Simulation summary

GFN1-xTB (tight binding) gives orthorhombic ZrSe₃ (#63) (at 4 GPa) a density of states within about 0.2 eV of the Fermi level of 0.456 states/eV per atom.
DFT (PBEsol) predicts that LaHO2 (P21/m) (on the lattice of TbHO2) (remark: doubtful) has a mean electron effective mass of 2.85 m_e.
hybrid DFT (HSE06) predicts that Ba4SrMgN2Bi2 (Cmmm) has a calculated band gap of 0.21 eV.
DFT (PBEsol) predicts that tetragonal BaPtSi₃ (#107) (-4.5% biaxial strain in the (001) plane) has a lowest optical phonon at the zone centre (negative if imaginary) of 123.6 cm⁻¹.
DFT (r2SCAN) gives hexagonal ordered Rb₀.₅Cs₀.₅ScS₂ (#187) a hole mass (harmonic mean over directions) of 0.637 m_e.
SevenNet-l3i5 (machine-learned potential) predicts that Sr2Au3AlPb4 (P-4m2) has a formation energy of -0.36 eV/atom.
r2SCAN-L gives trigonal ordered Cs₁.₅K₁.₅Bi (#156) (remark: doubtful: it includes the strain energy of another functional's geometry) a formation energy of -0.46 eV/atom.
DFT (PBEsol) gives tetragonal NiNbGe₂ (#129) (spins alternating (001) planes) a density of states within about 0.4 eV of the Fermi level of 0.599 states/eV per atom, a largest spin moment on one atom of 0.258 μB and an energy relative to the ferromagnetic start of -4.33 meV per Ni atom.
DFT (r2SCAN) gives monoclinic ordered Hf₀.₅Zr₀.₅V₂MoC₃ (#6) (on the lattice of HfZrTa4Mo2C6) a density of states within about 0.4 eV of the Fermi level of 0.617 states/eV per atom.
HSE06+BSE gives an isolated sheet of InCl₃ a binding energy of the lowest direct exciton of 2.156 eV and an energy of the lowest bright exciton of 3.298 eV.
rev-vdW-DF2 predicts that trigonal Hf₃S₄SeTe (#156) (+1.6% biaxial strain in the (0001) plane) has a volume of 24.2 Å³/atom.
r2SCAN+rVV10 gives ZnPbSn4N2 (P-6m2) a density of states within about 0.2 eV of the Fermi level of 0.291 states/eV per atom.
DFT (LDA) gives C16H12O2Se9 (P-1) a hole mass (harmonic mean over directions) of 1.755 m_e.
TM predicts that orthorhombic Ta₄Pd (#69) has a calculated band gap of 0.00 eV.
DFT (r2SCAN) predicts that Co2Ga3 (P-3m1) (+2% uniaxial strain along [0001]) has a density of states within about 0.2 eV of the Fermi level of 0.811 states/eV per atom, an energy relative to the unstrained cell of 4.380 meV/atom and a uniaxial stress, positive in tension of 5.361 GPa.
SevenNet-0 (machine-learned potential) gives trigonal ordered CdS₀.₁₂₅Se₀.₈₇₅ (#156) a volume of 29.5 Å³/atom.
SevenNet-0 (machine-learned potential) gives palmierite-type Ba₃Nb₂O₈ a volume of 18.2 Å³/atom. Experiment gives it a volume of 17.29 Å³/atom (diffraction).
GW (G₀W₀@r2SCAN) predicts that rhombohedral ordered Mg₀.₅Cd₀.₅Se₀.₅Te₀.₅ (#160) (+2% biaxial strain in the (10-10) plane, other dimensions held) has a calculated band gap of 1.98 eV.
DFT (PBEsol) gives tetragonal WRuCu (#107) (+2% biaxial strain in the (110) plane) a density of states within about 0.2 eV of the Fermi level of 0.925 states/eV per atom, a mean Fermi velocity of 2.136 10⁵ m/s, an energy relative to the unstrained cell of 17.10 meV/atom and a mean in-plane stress, positive in tension of 9.832 GPa.
DFT (LDA) gives Pb2MgZnTe4 (Pm) (remark: doubtful: it includes the strain energy of another functional's geometry) a formation energy of -0.31 eV/atom.
DFT (PBEsol) predicts that tetragonal Cs₂LuInI₆ (#139) has a volume of 47.3 Å³/atom.
PET-OMat-S+D3(BJ) (machine-learned potential) predicts that CdGa2GeAs4 (I-42m) has a bulk modulus of 61 GPa.
DFT (r2SCAN) gives cubic SrNbF₆ (#225) (-3.6% uniaxial strain along [110]) (remark: doubtful: two programs disagree under PBEsol) a refractive index at 193 nm of 1.728.
PET-OMAD-S (machine-learned potential) predicts that orthorhombic ordered SnPbSe₀.₅Te₁.₅ (#65) has a lowest optical phonon at the zone centre (negative if imaginary) of -54.40 cm⁻¹.
DFT (PBEsol) predicts that tetragonal Au₄Cu₃Li (#139) has a density of 14.38 g/cm³, a mean distance to the nearest neighbour of 2.679 Å and a mean distance from the Li site to its 12 nearest neighbours of 2.725 Å.
r2SCAN+rVV10 predicts that triclinic CH₃N₃O₂S (#2) (+3% uniaxial strain along [001]) has a hole mass (harmonic mean over directions) of 5.329 m_e, an energy relative to the unstrained cell of 0.193 meV/atom and a uniaxial stress, positive in tension of 0.238 GPa.
DFT (r2SCAN) predicts that orthorhombic Mo₄Ag₃ (#69) has a lattice constant a of 3.217 Å, a lattice constant b of 4.236 Å, a lattice constant c of 33.20 Å, a density of 10.38 g/cm³ and a mean distance to the nearest neighbour of 2.660 Å.
r2SCAN+D3(BJ)-ATM predicts that triclinic C₂₂H₃₂Te₄ (#2) has a formation energy of -0.04 eV/atom.
DFT (PBEsol) predicts that trigonal SnMg₅Se₄Te₂ (#156) has a hole mass (harmonic mean over directions) of 1.603 m_e.
CHGNet 0.3.0+D3(BJ) (machine-learned potential) predicts that NiAs-type BaO (#194) (-0.8% biaxial strain in the (11-20) plane) has a volume of 20.9 Å³/atom.
DFT (PBEsol) gives CdSiO3 (P21/c) (-2% uniaxial strain along [010]) an energy relative to the unstrained cell of 2.604 meV/atom and a uniaxial stress, positive in tension of -3.263 GPa.
SevenNet-0 (machine-learned potential) gives trigonal Zn₅HgS₄Se₂ (#156) a bulk modulus of 60 GPa.